crystal, space group, system, measured, method, volume [Å³ per atom]
SrHfBi2Sb4, P4/mmm, -, -, MACE-MPA-0 (machine-learned potential), 28.1
Eu3CdO4, No. 221, -, -, PBE, 16.0
Al2NP, No. 156, (0001)-plane biaxial strain: -0.75%, -, PBEsol, 14.8
NaGeN, No. 186, -, -, PET-OMat-S (machine-learned potential), 14.7
Fe6PtCo, No. 123, -, -, PBEsol, 11.8
WMoO5, No. 38, -, -, MACE-MPA-0 (machine-learned potential), 14.3
Ta2W3, No. 69, (010)-plane biaxial strain: +2.4%, -, SevenNet-0 (machine-learned potential), 17.2
cubic LAO, No. 221, (111)-plane biaxial strain: +2%, unstrained LaAlO3 (Pm-3m): volume 11.11 Å³/atom (diffraction), PBE+D4, 11.2
tetragonal BaTiO3, P4mm, -, "volume 12.81 Å³/atom (298 K, diffraction)", rSCAN, 13.0
Li2Ba2Cd3Sn3, Cm, -1.5% biaxial strain in the (100) plane, -, PET-OMAD-S (machine-learned potential), 26.1
V2WTa, No. 225, -, -, PBE, 15.3
AgCuAl3, Cm, -, -, PET-OMAD-S (machine-learned potential), 15.0
MoGeSi, No. 99, -, -, PBEsol, 14.1
mitrofanovite Pt3Te4, -, (0001)-plane biaxial strain: +1%, unstrained Pt3Te4 (R-3m): volume 23.21 Å³/atom (diffraction), r2SCAN+rVV10, 24.0
zinc-blende ScN, F-43m, -, ScN (Fm-3m): volume 10.94 Å³/atom (diffraction), optB86b-vdW, 14.4
B4NAs3, No. 160, -, -, MACE-MPA-0 (machine-learned potential), 12.2
Zn7S4Se3, No. 160, -, -, PET-MAD-S 1.6+D3(BJ) (machine-learned potential), 20.6
HgFeAl4Se8, No. 216, (001)-plane biaxial strain: +1.5%, -, PET-OMat-S+D3(BJ) (machine-learned potential), 22.0
Si7C4Ge3, R3m, -0.75% biaxial strain in the (0001) plane, -, PET-MAD-S 1.6 (machine-learned potential), 14.1
SrFe2ZrO6, No. 44, (001)-plane biaxial strain: +1%, -, rigid-ion Morse (force field), 11.7
LaMoGe3, P63/mmc, -, -, SCAN, 19.5
monoclinic zirconium dioxide, No. 14, -, volume 11.74 Å³/atom (diffraction), CHGNet 0.3.0 (machine-learned potential), 12.3
BaMnSb2, I4/mmm, -, volume 31.22 Å³/atom (diffraction), r2SCAN, 31.0
Ag5Bi3Sb4, No. 25, -, -, LDA, 23.9